Computed values

DFT-PBEsol run on ZrAgSi (I4/mmm) finished: volume = 17.3 Å³ per atom
DFT-r2SCAN run on AgInGeSe4 (I-4, #82) finished: volume = 26.7 Å³ per atom
DFT-PBEsol run on LaSn2NbO6 (R-3) finished: volume = 14.9 Å³ per atom
BEEF-vdW run on BaPbPCl (Pmm2, #25) finished: volume = 33.5 Å³ per atom
rev-vdW-DF2 run on GeI4 (C2/c, #15) finished: volume = 41.6 Å³ per atom [expt.: GeI4 (Pa-3): volume = 42.02 Å³/atom (diffraction)]
MACE-MPA-0 (machine-learned potential) run on TiAl2 (Cmmm, #65) finished: volume = 15.8 Å³ per atom [expt.: volume = 16.09 Å³/atom (diffraction)]
DFT-PBE run on TaNiB2 (Pnma, #62) finished: volume = 9.6 Å³ per atom [expt.: volume = 9.58 Å³/atom (diffraction)]
MS2 run on CuCAsS (R3m) finished: volume = 20.5 Å³ per atom
DFT-r2SCAN run on Ge2MgS2Te (P-3m1, #164) finished: volume = 21.4 Å³ per atom
PET-OMat-S (machine-learned potential) run on KFeO6I (P312, #149), 5 GPa finished: volume = 14.2 Å³ per atom
PET-OMAD-S (machine-learned potential) run on zinc blende MgS finished: volume = 22.5 Å³ per atom [expt.: MgS (Fm-3m): volume = 17.61 Å³/atom (diffraction)]
r2SCAN+D3(BJ) run on C2H8NO2P (P2_1/c, #14) finished: volume = 8.2 Å³ per atom